We ran HSE06 on MnSe2 [R-3m] and found that its calculated bandgap is 0.00 eV.
When ZrHfO4 [Pmmm] is calculated with r2SCAN, the volumetric mass density is 7.308 g/cm^3, the average nearest-neighbor distance is 2.087 Å, the lattice constant a is 3.233 Å, the cell length b is 6.849 Å, the cell length c is 6.850 Å and the mean distance between the hafnium site and the 6 closest atoms is 2.088 Å.
We ran PBEsol on In2Ni3Se2 [R-3m, no. 166] (+1% axial strain in the [1-100] direction) and found that its mean ε_trans is -0.324 %.
When Al6MnCa [P4/mmm, no. 123] is calculated with LDA, the D(E) averaged from about 0.2 eV below to about 0.2 eV above E_F is 0.520 states/eV per atom, the polycrystalline shear modulus in the Voigt-Reuss-Hill approximation is 37.31 GPa, the Young's modulus (Voigt–Reuss–Hill average) is 96.26 GPa, the c11 is 104.4 GPa, the c12 is 56.14 GPa and the c13 is 64.16 GPa.
We ran PBEsol on ordered Ta0.25Nb0.75CoP [Pm, no. 6] (strained +6.75% in shear between [100] and [001]) and found that its strain energy per atom is 24.14 meV atom⁻¹ and its tangential stress is 9.282 GPa.
We ran PBEsol+SOC on Fe7Co3PdNi3 [P4mm] and found that its net magnetic moment μ is 1.82 μB/atom.
When CmSi2 [I41/amd, no. 141] is calculated with PBEsol, the lattice constant a is 3.968 Å, the cell length c is 13.99 Å, the volumetric mass density is 9.142 g/cm^3 and the average nearest-neighbor distance is 2.552 Å.
When C10H5ClO3 [P-1, no. 2] is calculated with HSE06+D3(BJ), the calculated direct band gap is 3.953 eV.
When half-Heusler NiDySb is calculated with WC, the net magnetic moment μ is 1.64 μB/atom.
When MnGa2Al6 [P-62m] (-1% uniaxial strain along [0001]) is calculated with HSE06, the average volume per atom is 15.4 Å³/atom.
We ran WC on InBiS3 [R3m, no. 160] and found that its m_e* is 0.25 mₑ.
When CuCo3Ta2 [R-3m, no. 166] is calculated with mBEEF, the average volume per atom is 12.3 Å³/atom.
When TaTi2MgO6 [R3, no. 146] (-0.8% biaxial strain parallel to (0001)) is calculated with PET-OMat-S (machine-learned potential), the average volume per atom is 10.9 Å³/atom.
When Co2CaO3 [Cmmm, no. 65] is calculated with r2SCAN, the formation energy from the elements is -1.69 eV atom⁻¹.
When Al2CuCo [I4/mmm, no. 139] is calculated with revTPSS, the average volume per atom is 12.0 Å³/atom.
We ran r2SCAN on ordered ZrNbTa2Si0.5Ge1.5 [I4mm, no. 107] (+0.8% axial strain in the [001] direction) and found that its D(E) averaged from about 0.4 eV below to about 0.4 eV above E_F is 0.398 states/eV per atom, its strain energy per atom is 1.076 meV atom⁻¹ and its uniaxial stress σ (positive in tension) is 2.551 GPa.
We ran HSE06 on Na5Co2S4Br [I4mm] and found that its calculated bandgap is 3.56 eV.
When AlB2-type zirconium diboride [P6/mmm, no. 191] (-3% axial strain in the [1-100] direction) is calculated with PBEsol, the D(E) averaged from about 0.2 eV below to about 0.2 eV above E_F is 0.098 states/eV per atom, the strain energy per atom is 16.41 meV atom⁻¹ and the uniaxial stress σ (positive in tension) is -17.82 GPa.
When V6WPd [I4/mmm] is calculated with SevenNet-0 (machine-learned potential), the average volume per atom is 14.0 Å³/atom.
We ran PBEsol on SrTiO3 [I4/m] and found that its lattice constant a is 12.21 Å, its cell length c is 3.719 Å, its volumetric mass density is 4.395 g/cm^3, its average nearest-neighbor distance is 1.934 Å, its smallest first-neighbour distance of titanium is 1.792 Å and its longest Ti bond length in the first coordination shell is 1.934 Å. Measurements on SrTiO3 (Pm-3m) find a density of 5.13 g/cm³ (synthetic).
We ran HSE06 on AgSe [I4/m, no. 87] (+1.2% axial strain in the [001] direction) and found that its calculated bandgap is 0.00 eV.
We ran PET-OMat-S (machine-learned potential) on Bi2SnZr6 [P-62m, no. 189] and found that its formation energy from the elements is -0.34 eV atom⁻¹.
When ScPdNiGa [F-43m] is calculated with PBEsol, the calculated bandgap is 0.00 eV.
We ran PBEsol on AuK5P2 [R-3m, no. 166] (remark: doubtful) and found that its harmonic average of the effective mass of holes over crystal directions is 2.195 mₑ.
When NaIn2I3 [Immm] is calculated with LDA, the harmonic average of the effective mass of holes over crystal directions is 0.382 mₑ.
When ZrY2N3 [P-3m1, no. 164] is calculated with AM05, the D(E) averaged from about 0.2 eV below to about 0.2 eV above E_F is 0.190 states/eV per atom.
When V6CO2 [P-31m, no. 162] is calculated with r2SCAN+rVV10, the D(E) averaged from about 0.2 eV below to about 0.2 eV above E_F is 0.757 states/eV per atom.
We ran r2SCANh on ordered RuSi0.75Ge0.25 [R3, no. 146] (-1.2% axial strain in the [1-100] direction) and found that its calculated direct band gap is 0.730 eV.
When ordered ZrSSe0.5Te0.5 [Pm, no. 6] is calculated with HSE12s, the calculated direct band gap is 0.749 eV.
When Co3Ge [Pm-3m, no. 221] is calculated with PBEsol, the compression modulus is 148 GPa.
When AlB2-type manganese diboride is calculated with SCAN (remark: not the ground state), the average volume per atom is 7.8 Å³/atom. In experiments on it, the volume is 7.93 Å³/atom (diffraction).
We ran LDA on Bi2OS2 [P4/nmm, no. 129] and found that its harmonic average of the effective mass of holes over crystal directions is 0.182 mₑ.